First-principles data

formula & symmetry & system & theory & remark & computed band gap [eV] & expt. \\
\hline
KLaHfTiO$_6$ & F$\bar{4}$3m, cubic & under an applied pressure of 6 GPa & HSE03 & - & 3.66 & - \\
LiAsO$_2$ & P3m1, trigonal & at the lattice parameters of LiSbO$_2$ & HSE06@PBE & - & 2.83 & - \\
In4Se3S & P3m1 & - & HSE06@PBE & - & 1.07 & - \\
calcium oxide CaO & Fm$\bar{3}$m, cubic & at the lattice parameters of SrO & HSE & - & 4.54 & unstrained CaO (rocksalt, Fm-3m): band gap = 6.9 eV \\
ordered LiTa$_{0.5}$Nb$_{0.5}$O$_3$ & R3, rhombohedral & under an applied pressure of 4.5 GPa & HSE06@PBE & - & 5.57 & - \\
V-Pt-Pd compound V$_6$PtPd & P4/mmm, tetragonal & - & r²SCAN & - & 0.00 & - \\
AsS & C2/c, monoclinic & - & HSE06@PBE & - & 2.29 & AsS (realgar, P21/c): optical gap = 2.4 eV (photoconductivity) \\
SnCSi$_2$O$_8$ & C2, monoclinic & biaxially strained by -0.75% in the (001) plane & GGA-PBEsol & - & 2.76 & - \\
ordered W$_{0.5}$Mo$_{0.5}$S$_2$ & Pmma, orthorhombic & under an applied pressure of 1 GPa & HSE & - & 1.26 & W0.5Mo0.5S2 (alloy, P63/mmc) at ambient pressure: band gap = 1.4 eV (photoluminescence at ambient conditions) \\
CaMgFeH6 & F-43m & - & GGA-PBEsol & - & 1.52 & - \\
lanthanum oxide La$_2$O$_3$ & P6/mmm, hexagonal & - & HSE06@PBE & - & 2.90 & La2O3 (P-3m1): band gap = 5.4 eV \\
iridium cobalt silicide IrCo$_3$Si$_4$ & R3, rhombohedral & under uniaxial strain of +2% in the [0001] direction, other dimensions fixed & rVV10 & - & 0.00 & - \\
w-BN & - & biaxially strained by +3% in the (0001) plane & GW (G0W0@PBE) & - & 6.94 & unstrained BN (hexagonal (α-BN), P63/mmc): band gap = 6.0 eV (approximate) \\
ordered In$_{0.5}$Ga$_{0.5}$ & Aem2, orthorhombic & uniaxial strain ∥ [001]: +2.4% & LAK & - & 0.00 & - \\
CuZnO2 & P-4m2 & - & PBE+D3(BJ) & - & 0.00 & - \\
Sc2InN3 & P-3m1 & +1% biaxial strain in the (10-10) plane & r2SCAN+D3(BJ) & - & 1.12 & - \\
GeBi$_2$Sb$_2$Te$_7$ & P$\bar{3}$m1, trigonal & +3% biaxial (0001) strain at constant perpendicular cell length & HSE06@PBE & doubtful: the step to a band edge, which was taken from another method's bands, may not hold here & 0.51 & - \\
TaP & P-6m2 & at 2.5 GPa & GGA-PBEsol & - & 0.00 & TaP (I41md) at ambient pressure: band gap = 0 eV (metallic, no gap) \\
PbHfO3 & P4mm & - & DFT-LDA & - & 2.15 & PbHfO3 (perovskite, Pbam): band gap = 3.4 eV (optical measurement) \\
anti-CdCl2-type Cs$_2$O & - & biaxially strained by -1.2% in the (0001) plane & GGA-PBEsol & - & 0.97 & unstrained Cs2O (R-3m): band gap = 2.0 eV \\
WTeO$_6$ & P4cc, tetragonal & - & GGA-PBEsol & - & 0.28 & - \\
ordered Ge$_{2.5}$Si$_{0.5}$N$_4$ & Pm, monoclinic & under uniaxial strain of +2% in the [001] direction, other dimensions fixed & PBEsol+D3(BJ) & - & 1.92 & - \\
copper cadmium antimonide CuCdSb & F$\bar{4}$3m, cubic & - & LDA (VWN) & - & 0.00 & - \\
ordered Ge$_{0.9}$Si$_{0.1}$ & R3m, rhombohedral & biaxially strained by -0.5% in the (0001) plane & PBE0 & doubtful: the k-mesh, or the interpolation on it, may be too coarse & 1.39 & - \\
titanium tungsten oxide TiWO$_5$ & I4mm, tetragonal & under an applied pressure of 10 GPa & GGA-PBEsol & - & 0.83 & - \\
LiNbO3-type MgSiO$_3$ & - & uniaxial strain ∥ [0001]: -1.5% & HSE06@PBE & - & 7.11 & unstrained MgSiO3 (enstatite, Pbca): band gap = 8.8 eV (300 K, normal-incidence specular reflectance) \\
MgZnAsF & P-6m2 & - & PBE+D3 & doubtful: the gap is so narrow that the bands may be crossed or inverted & 0.12 & - \\
sodium hafnium chloride Na$_2$Hf$_3$Cl$_8$ & R3m, rhombohedral & - & HSEsol & - & 1.03 & - \\
Al3P2As & Imm2 & - & GW (G0W0@PBE) & - & 2.15 & - \\
K$_2$SrH$_2$Br$_2$ & P4/mmm, tetragonal & under an applied pressure of 8 GPa & DFT-LDA & - & 2.24 & - \\
ordered CdBiS$_2$I$_{0.5}$Br$_{0.5}$ & Cm, monoclinic & +3.6% biaxial (001) strain at constant perpendicular cell length & optB88-vdW & - & 1.60 & - \\
TaWSi4 & C2/m & - & rev-vdW-DF2 & - & 0.00 & - \\